First-principles data

ScZr30Sn18Si5 (R-3m, #166) | r2SCAN | maximum on-site magnetic moment 0.67 Bohr magnetons | saturation magnetisation μ_0M_s 0.00 T | absolute value of the spin polarization at E_F 0.00 % | E(lowest non-FM order) − E(FM) -6 meV per magnetic atom
La4Sb3S (R-3m), (01-18) surface | RPBE | ΔE_N (RPBE) 0.37 eV
NbV2O6 (P1) | r²SCAN+U | maximum on-site magnetic moment 1.45 Bohr magnetons | saturation magnetisation μ_0M_s 0.00 T | E(lowest non-FM order) − E(FM) -4 meV per magnetic atom
Zr15ReO32 (P1, #1), (2 -1 0)-oriented surface | r2SCAN | E_surf 1.28 J/m^2
BaPd3Hg2 (Pmmm, #47), spin polarisation off | r2SCAN | cell volume per atom 22.1 Å^3/atom
zincblende CdTe (F-43m, #216) | r²SCAN+rVV10 | particle elongation (Gibbs–Wulff construction) 1 | ECS flatness 1 | ⟨γ⟩_Wulff 0.379 J/m^2 | 5 nm particle formation energy -0.410 eV/atom | sphericity of the Wulff shape 0.92
LiBa3Ru2O9 (Cmcm, #63), (0 0 1)-oriented surface | r2SCAN | E_surf 0.59 J/m^2
BiV47N24 (Cm, #8), (1 1 1)-oriented surface | r2SCAN | E_surf 2.54 J/m^2
Gd8CoAl7O24 (P-1, #2) | r2SCAN | cell volume per atom 10.4 Å^3/atom
FeAlB (Cmcm, #63) | r2SCAN | volumetric mass density 5.16 g/cm3 | energy above the lowest-energy combination of other phases 99 meV per atom | cohesive energy per atom 5.00 eV/atom | total DOS at the Fermi energy 0.23 per eV per atom
CoAl2 (Fd-3m, #227), (1 1 0)-oriented surface, slab: large | r2SCAN | O adsorption energy (r2SCAN) -1.606 eV
SrNiSi3 (I4mm, #107) | r2SCAN | G-modulus 63 GPa | Young's modulus E 155 GPa
BaMg11Ag (C2/m) | r2SCAN | heat of formation -0.07 eV/atom
Mg2NiIrO6 (R3, #146) | r²SCAN+U | maximum on-site magnetic moment 1.56 Bohr magnetons | saturation magnetisation μ_0M_s 0.11 T | E(lowest non-FM order) − E(FM) -164 meV per magnetic atom
LaIn2Te4 (R-3m, #166) | rev-vdW-DF2 | magnetization M 0.00 μB/atom
TiGeSi (Cmcm, #63), (1 5 1)-oriented surface | r2SCAN | E_vac − E_F 4.41 eV
AlTaO4 (C2/m, #12), nitrogen interstitial defect | r2SCAN | change in total cell magnetisation on addition of one nitrogen atom 1 Bohr magnetons
MgZr4N3 (P6_3/mmc, #194), (0001)-oriented surface | r2SCAN | E_surf 1.31 J/m^2
HfZrCuSi4 (Cmcm, #63) | r2SCAN | heat of formation -0.56 eV/atom
Rb3Bi2I6Br3 (P-3m1, #164) | r²SCAN+rVV10 | cell volume per atom 43.0 Å^3/atom
Hf10Ga3Sb3 (P-62m, #189) | r2SCAN | G-modulus 62 GPa | Young's modulus E 159 GPa
FeV16Si7O56 (P-1, #2) | r2SCAN | G-modulus 49 GPa | Young's modulus E 101 GPa
Mg3BeS4 (I-42m, #121), (1 0 3)-oriented surface | r2SCAN | E_surf 0.76 J/m^2
Cu2BeGeTe4 (I-4, #82) | r²SCAN+rVV10 | volumetric mass density 5.90 g/cm3 | energy above the lowest-energy combination of other phases 10 meV per atom | cohesive energy per atom 3.45 eV/atom
Sc2SiP (Cmcm) | r²SCAN+rVV10 | B_0 102 GPa
PdPt6Cu (Fm-3m, #225), (1 1 0)-oriented surface | r2SCAN | E_vac − E_F 5.21 eV
Cr2ZrO8 (P-3m1, #164), (0001)-oriented surface, spin polarisation off | r²SCAN+rVV10 | E_surf 0.21 J/m^2
LaZn4 (I4/mmm, #139) | r²SCAN+rVV10 | cell volume per atom 19.1 Å^3/atom [lab value: LaZn4 (Cmcm): volume = 20.01 Å³/atom (296 K, diffraction)]
CO2 (Pa-3, #205), boron at the carbon position | the study of a defect (r²SCAN+rVV10, along one configuration coordinate) (remark: relaxed again to a volume 8% smaller than its try's) | FWHM of the defect emission band at 300 K 0.43 eV | Huang-Rhys factor of the defect 4.2
Ag12Zn11In12HfSe36 (P1, #1) | r²SCAN+rVV10 | volumetric mass density 5.71 g/cm3 | energy above the lowest-energy combination of other phases 64 meV per atom | cohesive energy per atom 3.25 eV/atom
LaSn2 (Cmmm, #65), compare: mixture | LDA against the same mixture relaxed again | energy above the competing phase assemblage in the local-density approximation 17 meV per atom
HfNb3C4 (Pm-3m, #221), silicon interstitial defect | r2SCAN (remark: sensitive to the k-mesh) | E_b of one added Si atom -5.78 eV